DFT results

| Formula | Space group | Case | experiment | Theory | Volume [Å³/atom] |
|---|---|---|---|---|---|
| InGaSeTe | R3m, no. 160 | - | - | LDA | 28.8 |
| ZrNbCN | P4/mmm, no. 123 | -0.5% axial strain in the [001] direction | - | r²SCAN | 11.7 |
| MnFePt2Ni4 | C2/m, no. 12 | +2.25% axial strain in the [001] direction | - | MACE-MPA-0 (machine-learned potential) | 12.9 |
| hexagonal yttrium oxide | P-3m1, no. 164 | - | Y2O3 (Ia-3): volume 14.81 Å³/atom (diffraction) | CHGNet 0.3.0 (machine-learned potential) | 13.9 |
| In2GaSb3 | Imm2 | - | - | MACE-MPA-0 (machine-learned potential) | 33.9 |
| Al4SbAs3 | P-43m | - | - | PET-OMat-S+D3(BJ) (machine-learned potential) | 24.3 |
| Cu3In2AlO6 | C2/m, no. 12 | - | - | GGA-PBEsol | 12.4 |
| MgPdGa6 | P4/mmm, no. 123 | - | - | MACE-MPA-0 (machine-learned potential) | 19.0 |
| GaAl3S4 | I-42m | - | - | GGA-PBEsol | 19.7 |
| TaNbP2 | Imm2, no. 44 | biaxial ε∥ = +1.2%, (010) plane | - | r²SCAN | 16.1 |
| Ga6AsN5 | P31m | +0.8% biaxial strain in the (0001) plane | - | GFN1-xTB (tight binding) | 14.5 |
| K3LaCl6 | Fm-3m, no. 225 | - | - | GGA-PBEsol | 36.2 |